r²SCAN run on monoclinic NbAlO4 finished: lattice parameter a = 12.13 Å, length of lattice vector b = 3.767 Å, c = 6.482 Å; vs measured: a = 12.156, b = 3.735, c = 6.489 Å (X-ray powder diffraction, on the paper's own axes)